DFT-PBEsol gives CuS in No. 160 a volume of 16.8 Å^3/atom. Experiment gives CuS (P63/mmc) a volume of 16.82 Å³/atom (55 K, diffraction). DFT-PBEsol predicts that Zr5Zn in No. 123 has a compression modulus of 100 GPa. SevenNet-0 (machine-learned potential) gives MnCdAl2 in No. 139 a ΔHf of 0.05 eV per atom. DFT (LDA) gives FeCoSi in Pnma a magnetic moment per atom of 0.23 μ_B/atom. mBEEF predicts that LaAu2ZnPb in No. 129 has a calculated energy band gap of 0.00 eV. DFT-PBEsol predicts that Mo2Ga3Si in No. 43 has a volume of 16.7 Å^3/atom. DFT-HSE06 predicts that PbMg2S3 in P3m1 has a volume of 26.3 Å^3/atom. vdW-DF2 predicts that NiPt in No. 10 (uniaxial strain ε = +3% along [001]) has a DOS near EF (about ±0.4 eV) of 1.506 states/eV per atom, a spin polarization near EF of -34.89 % and a maximum site-projected spin moment of 0.670 Bohr magnetons. When unstrained Ni0.5Pt0.5 (alloy, Fm-3m) is measured, the ordered moment is 0.28 μB (for Ni, magnetic diffuse neutron scattering). DFT-PBEsol predicts that La2Pd3CuGa4 in P-4m2 has a ΔHf of -0.73 eV per atom. DFT-r2SCAN gives AgRbSn2O3 in No. 166 a calculated energy band gap of 0.90 eV. r²SCAN+rVV10 gives AsSb in No. 194 a ΔHf of 0.16 eV per atom. DFT-HSE06 gives Mg2ZrGeN4 in P2/m a calculated lowest direct band-gap energy E_dir of 1.909 eV. DFT-PBEsol gives Cu2ZnGeSTe3 in No. 38 a DOS near EF (about ±0.4 eV) of 0.344 states/eV per atom. r²SCAN+rVV10 predicts that As4SeS2 in R-3m has a volume of 21.7 Å^3/atom. Stillinger-Weber (force field) predicts that Cd7ZnS7Se in No. 160 has an elastic stiffness coefficient c44 of 37.73 GPa, a Poisson's ratio from the Hill-averaged bulk and shear moduli of 0.233, a longitudinal sound velocity vl (polycrystalline) of 4.902 km s⁻¹, a vt (polycrystal) of 2.891 km s⁻¹ and a ΘD (elastic) of 328.0 K. DFT-PBEsol predicts that Co2Pt6Ni in Fmmm has a DOS near EF (about ±0.2 eV) of 0.984 states/eV per atom, a spin polarization near EF of -44.58 % and a maximum site-projected spin moment of 1.982 Bohr magnetons. DFT-r2SCAN predicts that Pd3FePt4 in No. 123 has a DOS near EF (about ±0.2 eV) of 1.087 states/eV per atom, a spin polarization near EF of -25.60 %, an isotropic shear modulus μ (Hill approximation) of 70.75 GPa, a Hill-averaged Young's modulus of 191.8 GPa, an elastic stiffness coefficient c11 of 360.2 GPa and an elastic stiffness coefficient c12 of 132.0 GPa. DFT-PBEsol predicts that EuPd6Bi in No. 65 has a DOS near EF (about ±0.4 eV) of 1.434 states/eV per atom, a spin polarization near EF of 70.40 % and a maximum site-projected spin moment of 6.488 Bohr magnetons. DFT (LDA) gives ErSH in No. 187 a magnetic moment per atom of 0.97 μ_B/atom. mTASK predicts that α-O (at a pressure of 3 GPa) has a magnetic moment per atom of 1.00 μ_B/atom. DFT-PBEsol gives K4Li2AlGaP4 in No. 23 (at a pressure of 4 GPa) a calculated energy band gap of 1.81 eV. MACE-MPA-0 (machine-learned potential) gives TlPtSbO6 in P312 (remark: without LO-TO splitting) an ω_max(Γ) of 577 cm^-1. DFT-r2SCAN gives In6P4AsSb in P3m1 (at 1.5 GPa) a volume of 27.0 Å^3/atom. DFT-r2SCAN gives MnAgIn2Te4 in I-42m a volume of 34.7 Å^3/atom.